{"formula": "BaSrAsI", "sg": "No. 160", "xc": "PBEsol", "remark": "without LO-TO splitting", "top optical phonon [cm⁻¹]": 146}
{"formula": "L10 CoPt", "sg": "No. 123", "case": "6 GPa", "xc": "PBEsol", "density of states within about 0.2 eV of the Fermi level [states/eV per atom]": 1.080, "mean Fermi velocity [10⁵ m/s]": 3.973, "spin polarisation near the Fermi level [%]": -59.36, "largest spin moment on one atom [μB]": 1.787, "Drude plasma energy (mean over directions) [eV]": 7.196, "Drude plasma energy (in the basal plane) [eV]": 7.415, "experiment": "CoPt (P4/mmm): ordered moment = 1.7 μB (for Co, on a powder)"}
{"formula": "YScInN₃", "sg": "No. 12", "xc": "PBEsol", "mean electron mass [electron masses]": 0.38}
{"formula": "Pb₃Ti₂SnO₉", "sg": "No. 6", "xc": "PBEsol", "remark": "doubtful", "mean electron mass [electron masses]": 3.35}
{"formula": "zinc blende ZnS", "xc": "GW (G0W0@PBE)", "calculated smallest direct gap [eV]": 3.105, "experiment": "band gap = 3.68 eV (zinc blende, direct, bulk)"}
{"formula": "BaMgHfZrO₆", "sg": "No. 82", "xc": "r2SCAN", "mean electron mass [electron masses]": 1.13}
{"formula": "MgCdZn₄O₆", "sg": "No. 8", "xc": "SevenNet-l3i5 (machine-learned potential)", "energy of formation [eV per atom]": -1.55}
{"formula": "Fe₃CoPdNi", "sg": "No. 8", "case": "+1.2% uniaxial deformation along [001]", "xc": "PBEsol", "density of states within about 0.2 eV of the Fermi level [states/eV per atom]": 0.853, "spin polarisation near the Fermi level [%]": -57.17, "largest spin moment on one atom [μB]": 2.691, "energy relative to the unstrained cell [meV/atom]": 1.152, "uniaxial stress, positive in tension [GPa]": 2.400}
{"formula": "Cu₂InAlO₄", "sg": "No. 164", "xc": "PBEsol", "transverse speed of sound in a polycrystal [km/s]": 2.858, "elastic Debye temperature [K]": 421.0}
{"formula": "Hg₂ClI", "sg": "No. 107", "xc": "LDA (VWN)", "hole mass (harmonic mean over directions) [m_e]": 0.786}
{"formula": "K₂PdC₂", "sg": "No. 164", "case": "+1.2% uniaxial deformation along [0001]", "xc": "PET-MAD-S 1.6 (machine-learned potential)", "remark": "without LO-TO splitting", "top optical phonon [cm⁻¹]": 1793, "experiment": "unstrained K2PdC2 (P-3m1): highest zone-centre phonon = 1850 cm⁻¹ (powder, Raman)"}
{"formula": "Ni3Si", "sg": "Pm-3m", "case": "on the lattice of Ni3Ge", "xc": "PET-OMat-S (machine-learned potential)", "remark": "without LO-TO splitting", "top optical phonon [cm⁻¹]": 284}
{"formula": "W₄CrN₅", "sg": "No. 87", "case": "3 GPa", "xc": "vdW-DF2", "calculated band gap [eV]": 0.00}
{"formula": "Fe₈Co₇Ni", "sg": "No. 123", "case": "3 GPa", "xc": "PBE", "largest spin moment on one atom [μB]": 2.801}
{"formula": "Ba₃GeS₄", "sg": "No. 221", "xc": "PBEsol", "remark": "without LO-TO splitting", "top optical phonon [cm⁻¹]": 213}
{"formula": "γ-titanium aluminide", "xc": "PBEsol", "density of states within about 0.2 eV of the Fermi level [states/eV per atom]": 0.908, "mean Fermi velocity [10⁵ m/s]": 3.677}